DFT results

Calculations on TaNbSi2 [Immm] with PBEsol yield a density ρ of 8.897 g/cm3, an average distance from each atom to its closest neighbor of 2.581 angstrom, a cell length a of 3.537 angstrom, a b of 4.632 angstrom, a unit-cell edge length c of 7.521 angstrom and an average of the 12 shortest interatomic distances from the Ta site of 2.826 angstrom.
Calculations on TaNbO5 [Pm] with PBEsol yield a V/N of 14 Å3/atom.
Calculations on Pb3Ti2S7 [I4/mmm] with PBEsol yield a V/N of 22 Å3/atom.
With revPBE, we obtain for Sn2CO6 [C222] an electron band mass of 0.41 mₑ.
Calculations on Cr3FeO6 [R3] ((0001) biaxial strain, ε_∥ = -3%, ε_⊥ = 0) with rigid-ion Morse (force field) yield an elastic strain energy of 32.41 meV atom⁻¹ and an avg. in-plane stress (+ = tension) of -18.98 GPa.
With rev-vdW-DF2, we obtain for an isolated sheet of Sn2SeTe (cell parameters taken from Ge2SeTe) a work function Φ of 3.7 eV.
Calculations on Pb3ZrTi2O9 [P4mm] with PBEsol yield a cell length a of 3.951 angstrom, a unit-cell edge length c of 12.60 angstrom, a density ρ of 8.046 g/cm3 and an average distance from each atom to its closest neighbor of 2.040 angstrom.
With r2SCAN, we obtain for hafnium(IV) silicate [P-421m] an orientationally averaged effective hole mass (harmonic average) of 2.142 mₑ.
With PBEsol, we obtain for Nb2Se5 [I4/mmm] (at p = 4 GPa) a V/N of 34 Å3/atom.
With r2SCAN, we obtain for InGa5P6 [Cm] a cell length a of 20.32 angstrom, a b of 3.906 angstrom, a unit-cell edge length c of 6.775 angstrom, a density ρ of 4.252 g/cm3, an average distance from each atom to its closest neighbor of 2.370 angstrom and a conventional unit-cell parameter β of 109.4 degrees.
With r2SCAN, we obtain for GaAlB2N4 [Cm] a cell length a of 10.54 angstrom, a b of 2.835 angstrom, a unit-cell edge length c of 5.016 angstrom, a density ρ of 4.359 g/cm3, an average distance from each atom to its closest neighbor of 1.668 angstrom and a conventional unit-cell parameter β of 117.6 degrees.
With TPSS, we obtain for TiWSi4 [Amm2] a DOS within ~0.2 eV of E_F of 0.520 states/eV per atom.
With MACE-MPA-0 (machine-learned potential), we obtain for Hf3Ti2MoN6 [Pm] (-1.6% biaxial strain in the (010) plane) a V/N of 11 Å3/atom.
With SevenNet-0 (machine-learned potential), we obtain for InGaSb2 [P3m1] ((0001) biaxial strain, ε_∥ = +2%, ε_⊥ = 0) (remark: without LO-TO splitting) a highest phonon wavenumber at q = 0 (without LO–TO splitting) of 159 1/cm.
With SevenNet-0 (machine-learned potential), we obtain for InAlSe3 [C2/m] (+1.5% uniaxial strain along [100]) a V/N of 25 Å3/atom.
With PET-OMAD-S (machine-learned potential), we obtain for In4PAs2Sb [I-42m] (remark: without LO-TO splitting) a highest phonon wavenumber at q = 0 (without LO–TO splitting) of 307 1/cm.
Calculations on Sr3Hf2O7 [I4/mmm] (on the lattice of Sr3Ti2O7) with r²SCAN+SOC yield a theoretical lowest direct band-gap energy E_dir of 4.370 eV.
Calculations on In6P5As [C222] (-2.4% equibiaxial strain in (001)) with GFN1-xTB (tight binding) (remark: without LO-TO splitting) yield a highest phonon wavenumber at q = 0 (without LO–TO splitting) of 356 1/cm.
With PBEsol, we obtain for Sr2HfGeO6 [Fm-3m] a density ρ of 7.095 g/cm3, an average distance from each atom to its closest neighbor of 2.089 angstrom, a cell length a of 7.879 angstrom and an average of the 6 shortest interatomic distances from the Hf site of 2.043 angstrom.
With PET-MAD-S 1.6 (machine-learned potential), we obtain for low quartz (silicon(IV) oxide) (at p = 16 GPa) a V/N of 10 Å3/atom. When SiO2 (P3221) at ambient pressure is measured, the volume is 12.55 Å³/atom (diffraction).
Calculations on NbMo3Se2Te6 [Cm] with rev-vdW-DF2 yield an average of the 6 shortest interatomic distances from the Nb site of 2.738 angstrom.
Calculations on AlBNSb [R3m] with r2SCAN (remark: without LO-TO splitting) yield a highest phonon wavenumber at q = 0 (without LO–TO splitting) of 791 1/cm.
With MACE-MPA-0 (machine-learned potential), we obtain for Ba3PbS4 [Pm-3m] a min. optical phonon freq. at Γ (imag. as negative) of -119.4 1/cm.
With PBE0, we obtain for 4H-germanium [P63/mmc] (+2.25% equibiaxial strain in (0001)) (remark: doubtful: the step to a band edge, which was taken from another method's bands, may not hold here) a theoretical energy gap of 0.3 eV.